Computed values

NiF₃ (nickel trifluoride) (space group C2/c, monoclinic), element: Ni by PBEsol+U+V → average U value from linear response theory 9.68 eV, metal–ligand Hubbard ⟨V⟩ (LR) 1.62 eV, d character of the VBM (PBEsol+U+V) 8 %
NaCaSb (space group P6̄2m, hexagonal) by DFT (r2SCAN) → calculated density 3.54 g cm⁻³, decomposition energy (negative if stable) -40 meV per atom, cohesive energy (E_coh) 2.86 eV per atom
KCuAu₂S₂ (space group P2/c, monoclinic) by DFT (r2SCAN) → heat of formation -0.55 eV per atom
Cs₂S₂O₆ (cesium dithionate) (space group P6₃mc, hexagonal) by DFT (PBE) → calculated density 3.13 g cm⁻³, decomposition energy (negative if stable) 8 meV per atom, cohesive energy (E_coh) 4.28 eV per atom; vs experimental value: Cs2S2O6 (hexagonal K1_2, P6322): density 3.49 g/cm³
CdMnOF₂ (space group I2₁2₁2₁, orthorhombic) by r2SCAN+U → magnetization M 0.00 μB/atom
CdF₂·2H₂O (space group C2/m, monoclinic) by r2SCAN+D4 → magnetization M 0.00 μB/atom
fluorite neptunium dioxide by DFT (r2SCAN) → heat of formation -3.69 eV per atom; vs experimental value: formation enthalpy -256.7 kcal/mol (298 K, oxygen bomb calorimetry)
ScHTe (space group P6̄m2, hexagonal), start: r²SCAN by GW (G0W0@r2SCAN) → calculated bandgap 1.42 eV
HfRuGe (space group Ima2, orthorhombic) by DFT (PBE) → V/N 16.4 Å^3/atom
ordered CoI₀.₇₅Br₂.₂₅ (space group R32, rhombohedral) by r2SCAN+rVV10 → V/N 32.4 Å^3/atom
Ba₂CdBi₂ (space group Ibam, orthorhombic) by r2SCAN+rVV10 → magnetization M 0.00 μB/atom
Li₂GeO₃ (lithium metagermanate) (space group Cmc2₁, orthorhombic) by r2SCAN+rVV10 → V/N 10.4 Å^3/atom; vs experimental value: volume 10.66 Å³/atom (diffraction)
CaLu₂SnO₆ (space group P1̄, triclinic) by DFT (PBE) → V/N 14.2 Å^3/atom
RbPbPS₄ (space group P2₁2₁2₁, orthorhombic) by DFT (r2SCAN) → calculated bandgap 2.77 eV
KCuZnS2 (space group I-4m2) by DFT (r2SCAN) → magnetization M 0.00 μB/atom
FeCO3 (space group C2/c) by r2SCAN+U → site magnetic moment (max.) 3.50 μ_B, magnetization 0.00 T, energy of the lowest non-ferromagnetic order relative to the ferromagnetic state -6 meV per magnetic atom; vs experimental value: FeCO3 (calcite type, R-3c): ordered moment 5 μB (for Fe, neutron diffraction)
α-titanium nitride bromide (space group Pmmn, orthorhombic) by DFT (r2SCAN) → V/N 19.0 Å^3/atom; vs experimental value: volume 18.26 Å³/atom (diffraction)
Cu₂TiGa (space group Fm3̄m, cubic) by PBEsol, Reuss's bound at 300 K → Reuss-averaged bulk modulus at 300 K (PBEsol) 144 GPa
MnFeB₂ (space group Pmc2₁, orthorhombic) by DFT (PBE) → site magnetic moment (max.) 1.71 μ_B, magnetization 1.14 T, absolute DOS spin polarization at EF 64 %, energy of the lowest non-ferromagnetic order relative to the ferromagnetic state 74 meV per magnetic atom; vs experimental value: MnFeB2 (alloy, Pnma): saturation moment per atom 0.6816 μB (magnetometry)
SrEu₂Cl₆ (space group P6̄2m, hexagonal) by DFT (r2SCAN) → site magnetic moment (max.) 6.88 μ_B, magnetization 0.72 T, energy of the lowest non-ferromagnetic order relative to the ferromagnetic state 1 meV per magnetic atom
RbCuSb₂Te₄ (space group R3m, rhombohedral) by r2SCAN+rVV10 → magnetization M 0.00 μB/atom
GeSi3Te6 (space group R-3m) by DFT (PBE) → calculated density 2.79 g cm⁻³, decomposition energy (negative if stable) 20 meV per atom, cohesive energy (E_coh) 3.23 eV per atom
LaRh₃Ge₂ (space group Cccm, orthorhombic), spin-unpolarized by DFT (r2SCAN) → calculated density 9.40 g cm⁻³, cohesive energy (E_coh) 5.56 eV per atom, electronic density of states at the Fermi level N(EF) 0.20 per eV per atom
La₂Be₂MnO₇ (space group P2₁2₁2, orthorhombic) by r2SCAN+U → heat of formation -3.02 eV per atom